Simulation summary

rigid-ion Morse (force field) run on trigonal TiO2 [P3221, no. 154] finished: atomic volume = 19 A^3/atom [experiment: TiO2 (P42/mnm): volume = 10.39 Å³/atom (300 K, diffraction)]
r²SCAN run on cubic WSi2 [Fm-3m, no. 225] (remark: doubtful: it includes the strain energy of another functional's geometry) finished: relative energy E_rel (reference: P6222 structure) = 822.8 meV/atom
RPBE run on hexagonal VN [P63/mmc, no. 194], optimized from the NiAs prototype finished: mean density of states in a window of roughly ±0.2 eV centred on EF = 0.500 states/eV per atom, avg. Fermi velocity vF = 2.711 10⁵ m/s
MACE-MPA-0 (machine-learned potential) run on monoclinic Ag2SiTe3 [Cc, no. 9] finished: atomic volume = 31 A^3/atom
GGA-PBE run on cubic RbNaSe [F-43m, no. 216] (remark: doubtful) finished: orientationally averaged effective hole mass (harmonic average) = 2.442 mₑ
HSE06 run on α-B [R-3m, no. 166], -2.4% isotropic strain within the (10-10) plane finished: calculated band gap = 1.9 eV [experiment: unstrained B (phase not stated): band gap = 1.5 eV (approximate)]
r²SCAN run on tetragonal LuFeBC [P4mm, no. 99] finished: total magnetic moment per atom = 0.5 μ_B/atom
GGA-PBEsol run on α-MgSO4 finished: atomic volume = 11 A^3/atom [experiment: volume = 10.96 Å³/atom (4 K, diffraction)]
GGA-PBE run on HfSi2N4 [P21/m] finished: effective mass of electrons = 0.96 mₑ
LDA run on In2TeS [Fmmm] (remark: doubtful: it includes the strain energy of another functional's geometry) finished: E_f = -0.3 eV atom⁻¹
GGA-PBE run on orthorhombic ordered PbS0.75Se0.25 [Cmmm, no. 65], +3% isotropic strain within the (001) plane finished: lowest optical phonon frequency at Γ (imaginary shown as negative) = -70.17 cm⁻¹
revPBE run on Zr3GeO8 [Immm] finished: calculated band gap = 2.0 eV
r²SCAN run on rhombohedral LaYAl2O6 [R32, no. 155], +1.2% uniaxial deformation along [11-20] (remark: doubtful: the cells may differ in a second way, such as a distortion that only some of them made, so their differences needn't come from the stated change) finished: orientationally averaged effective hole mass (harmonic average) = 1.078 mₑ, E(ε) − E(0) = 0.871 meV/atom
rev-vdW-DF2 run on GaAlNSb [R3m] finished: atomic volume = 19 A^3/atom
GGA-PBEsol run on Ge3Sn [P3m1] finished: atomic volume = 26 A^3/atom
PBE+D3 run on Cs2PbSnBr6 [P4/mmm], -2.4% biaxial strain in the (110) plane finished: calculated band gap = 1.0 eV